Computed values

Calculations on B2 VRu (space group Pm-3m) (+5.4% shear strain between [001] and [110]) with PBEsol yield a near-Fermi-level density of states (DOS, window half-width ≈ 0.2 eV) of 1.544 states/eV per atom, an average electron speed at the Fermi level of 3.083 10⁵ m/s, an intraband plasma frequency ω_p (isotropic average) of 5.981 eV, an orientationally averaged ρλ figure of merit of 5.117 10⁻¹⁶ Ω m², an E(ε) − E(0) of 13.87 meV per atom and a shear component of the stress tensor of 6.142 GPa. With GW (G₀W₀@PBE), we obtain for Na2Te (space group Fm-3m) (+1.6% uniaxial strain along [110]) a calculated smallest direct gap of 3.458 eV. Calculations on LiBaAs (space group P6̄m2) with r²SCAN yield an atomic volume of 27.1 Å3/atom. With PBEsol, we obtain for AlBNAs (space group R3m) (-3% uniaxial strain along [0001]) an a-axis lattice constant of 3.259 Å, a unit-cell parameter c of 15.76 Å, a crystal density of 4.356 g/cm³, a mean nearest-neighbor separation of 1.779 Å, a minimum first-shell distance around Al of 1.946 Å and a maximum distance from Al to its first-shell neighbors of 1.946 Å. Calculations on α′-Ag₃In with r²SCAN yield an atomic volume of 18.4 Å3/atom. Experimentally, it has a volume of 17.79 Å³/atom (diffraction). With PBEsol, we obtain for ZnO (space group F-43m) (at 10 GPa) a CBM effective mass of 0.13 m₀. Experiment gives ZnO (phase not stated) at ambient pressure an electron mass of 0.24 m_e (single crystal, bare mass, above LO phonon frequency, Faraday effect). Calculations on L12 TiPd₃ with r²SCAN yield an average electron speed at the Fermi level of 2.691 10⁵ m/s, an intraband plasma frequency ω_p (isotropic average) of 2.689 eV and an orientationally averaged ρλ figure of merit of 30.78 10⁻¹⁶ Ω m². With MACE-MPA-0 (machine-learned potential), we obtain for cubic CdSe (space group F4̄3m) (-1.6% biaxial strain in the (001) plane) an atomic volume of 30.0 Å3/atom. Measurements on unstrained CdSe (P63mc) find a volume of 28.05 Å³/atom (diffraction). Calculations on Ru with PBE yield an atomic volume of 13.8 Å3/atom. In experiments on it, the volume is 13.57 Å³/atom (diffraction). Calculations on B2 CoGa (space group Pm-3m) with PBEsol yield a near-Fermi-level density of states (DOS, window half-width ≈ 0.2 eV) of 0.589 states/eV per atom, an average electron speed at the Fermi level of 2.765 10⁵ m/s, a shear modulus (VRH average) of 75.70 GPa, an E_Hill of 202.1 GPa, a c11 of 252.2 GPa and a c12 of 180.2 GPa. With PBE+D3(BJ), we obtain for 1T-SnS₂ (-0.75% uniaxial strain along [1-100]) an average lateral strain of 0.225 %. With PBEsol, we obtain for B11 ZrAg (space group P4/nmm) a resistivity–mean free path product in the basal plane of 11.54 10⁻¹⁶ Ω m² and a bulk resistivity × MFP, c direction of 15.31 10⁻¹⁶ Ω m².